| Formula | Space group | System | Theory | Volume [Å³/atom] | observed |
|---|---|---|---|---|---|
| tetragonal CuAlTiSe4 | I-4 | - | HSE | 24.4 | - |
| rhombohedral EuCu2Al | R-3m | - | HSE12s | 21.5 | - |
| cubic Ba2WInO6 | Fm-3m | - | GGA-PBEsol | 14.0 | - |
| monoclinic Ni4Ag3In3 | P2/m | - | r²SCAN | 16.7 | - |
| orthorhombic Y3AgPd2Si2Ge | Amm2 | +3% uniaxial strain along [100] | SevenNet-0 (machine-learned potential) | 19.7 | - |
| rhombohedral ordered InAs0.2Sb0.8 | R-3m | at 2 GPa | PET-MAD-S 1.6 (machine-learned potential) | 26.1 | - |
| wurtzite-stannite MgCu2SiS4 | - | - | HSE | 18.9 | volume = 18.83 Å³/atom (293 K, diffraction) |
| tetragonal RuTiTaO6 | P42nm | - | PET-OMat-S (machine-learned potential) | 11.2 | - |